Relaxed structures from a DFT study of interstitial F in La2O3 (P-3m1)

They can include metastable forms and reference structures, such as a clean host or a free molecule. Learned potentials proposed many of the starting structures, and made any amorphous part.

A periodic cell (FLa24O36, charge +3), relaxed in DD-RSH-CAM with forces of up to 0.12 eV/Å left:
61
Lattice="7.8705 0 -6.1266 -3.9353 6.8161 -6.1266 3.9353 6.8161 6.1266" pbc="T T T"
O 1.923 5.529 -8.369
O 5.826 5.639 -8.352
O 3.796 9.083 -8.288
La 3.899 4.445 -7.723
La 1.977 7.682 -7.733
La 5.796 7.9 -7.629
O 7.794 6.738 -6.176
O 3.824 6.806 -6.245
O 0.025 6.923 -6.216
O 5.82 3.361 -6.105
O 5.79 10.208 -6.142
O 2.314 10.453 -5.938
La 3.896 2.285 -4.772
La 1.913 5.732 -4.687
La 7.857 9.008 -4.658
La 5.815 12.399 -4.675
La 7.723 2.204 -4.619
La -2.061 5.639 -4.638
La 5.91 5.571 -4.642
La -0.185 9.011 -4.529
La 4.026 8.994 -4.539
O -0.05 4.573 -4.055
O 7.824 11.296 -4.054
O 5.808 1.044 -3.967
O 7.915 4.488 -4.026
O 3.853 4.559 -3.996
O 5.906 7.831 -3.972
O -2.099 7.917 -3.959
O 1.918 8.045 -4.032
O 3.842 11.314 -3.97
F 3.915 2.289 -2.263
O 9.872 5.659 -2.256
O 1.86 5.754 -2.278
O -0.053 2.312 -2.208
O 5.907 5.534 -2.175
O 3.944 9.024 -2.187
O 7.861 9.019 -2.247
O -0.113 9.058 -2.155
O 1.941 12.526 -2.147
La 7.984 4.542 -1.645
La -0.069 4.581 -1.58
La 3.76 4.731 -1.632
La 9.839 7.934 -1.597
La 1.904 8.009 -1.558
La 1.846 1.15 -1.466
La 5.912 7.867 -1.529
La 0.009 11.327 -1.541
La 3.865 11.279 -1.549
O 5.292 3.072 -0.357
O 2.05 3.413 -0.138
O 3.923 6.713 -0.108
O 1.943 10.193 -0.118
O 7.803 6.837 -0.012
O 5.926 10.102 -0.035
La 1.998 5.658 1.437
La 3.927 9.124 1.492
La 5.898 5.825 1.614
O 3.99 4.493 2.111
O 1.983 7.92 2.076
O 5.892 8.017 2.238
O 3.921 6.879 6.046

A periodic cell (FLa24O36, charge +3, net moment 2 μB), relaxed in DD-RSH-CAM with forces of up to 0.43 eV/Å left:
61
Lattice="7.8705 0 -6.1266 -3.9353 6.8161 -6.1266 3.9353 6.8161 6.1266" pbc="T T T"
O 1.896 5.524 -8.362
O 5.808 5.672 -8.335
O 3.792 9.084 -8.305
La 3.879 4.469 -7.717
La 1.96 7.698 -7.713
La 5.766 7.944 -7.643
O 3.801 6.8 -6.259
O -0.061 6.885 -6.236
O 5.823 10.226 -6.199
O 5.826 3.352 -6.098
O 2.354 10.44 -5.967
La 3.884 2.276 -4.761
La 5.942 5.601 -4.654
La 1.934 5.68 -4.676
La 5.785 12.399 -4.665
La 7.696 2.197 -4.585
La -2.085 5.651 -4.646
La 7.879 9.045 -4.65
La -0.104 8.918 -4.509
La 4.011 8.994 -4.55
O 5.778 1.044 -3.954
O 7.941 4.491 -4.044
O -0.067 4.591 -4.031
O 3.89 4.558 -3.995
O -2.103 7.933 -3.96
O 5.934 7.869 -4.005
O 1.938 7.973 -4.005
O 3.837 11.299 -3.973
O 7.803 11.317 -4.038
O 9.878 5.716 -2.251
F 3.853 2.302 -2.238
O 5.937 5.594 -2.23
O 1.886 5.702 -2.25
O -0.093 9.017 -2.167
O 3.952 9.016 -2.186
O 7.875 9.041 -2.227
O 1.883 12.467 -2.205
O 0.037 2.36 -2.133
La 7.986 4.562 -1.653
La 3.869 4.758 -1.656
La -0.113 4.65 -1.602
La 5.935 7.887 -1.56
La 9.872 7.984 -1.562
La -0.039 11.288 -1.571
La 3.843 11.269 -1.564
La 1.86 1 -1.498
La 1.929 7.974 -1.538
O 5.275 3.054 -0.356
O 1.98 3.38 -0.099
O 3.924 6.71 -0.103
O 1.92 10.191 -0.11
O -0.007 6.747 -0.016
O 7.802 6.833 -0.019
O 5.915 10.135 0.015
La 1.978 5.764 1.482
La 3.971 9.157 1.511
La 5.86 5.775 1.556
O 3.891 4.435 2.027
O 2.027 7.982 2.123
O 5.887 7.973 2.226
O 3.949 6.861 6.04
